Computed values

[r2SCAN+SOC] PdScF6 (P-1, #2): volume per atom = 13.6 Å^3/atom
[r2SCAN-L] Nb8Cu2AlIn (P422): volume per atom = 17.4 Å^3/atom
[PBEsol] CoRu4Mo (R3, #146): volume per atom = 13.1 Å^3/atom
[LDA] M-type yttrium tantalate: volume per atom = 11.7 Å^3/atom; vs measured: YTaO4 (P2/c): volume = 12.25 Å³/atom (diffraction)
[HSE06] Ga2NP (R3m, #160), biaxially strained by +1.5% in the (0001) plane: volume per atom = 16.0 Å^3/atom
[PET-OMAD-S (machine-learned potential)] SnHgCu2Se2Te2 (Fmm2, #42): volume per atom = 26.8 Å^3/atom
[PET-OMAD-S (machine-learned potential)] AlB2-type HfB2 (P6/mmm), -1% uniaxial strain along [1-100]: volume per atom = 9.7 Å^3/atom; vs measured: unstrained HfB2 (P6/mmm): volume = 9.90 Å³/atom (diffraction)
[MACE-MPA-0 (machine-learned potential)] Cu2As (P4/nmm, #129): volume per atom = 14.5 Å^3/atom; vs measured: volume = 14.21 Å³/atom (diffraction)
[PBEsol] Si6GeCSn4 (C2, #5): volume per atom = 22.5 Å^3/atom
[HSEsol] L12 NiPt3 (remark: doubtful): volume per atom = 14.0 Å^3/atom
[PBEsol] AcSCl (F-43m, #216), biaxially strained by -1% in the (111) plane: volume per atom = 27.8 Å^3/atom
[PBEsol] Rb3KCs4Te4 (P-43m, #215): volume per atom = 52.9 Å^3/atom
[PBEsol] BaO2 (Cmcm): volume per atom = 19.9 Å^3/atom; vs measured: BaO2 (I4/mmm): volume = 16.33 Å³/atom (diffraction)
[PET-OMat-S (machine-learned potential)] Pb5SSe3Te (I4mm): volume per atom = 30.9 Å^3/atom
[PET-OMAD-S (machine-learned potential)] CaZn4Te5 (I-4m2): volume per atom = 30.5 Å^3/atom
[r2SCAN] ZrTi2CuIn2 (I4/mmm): volume per atom = 18.3 Å^3/atom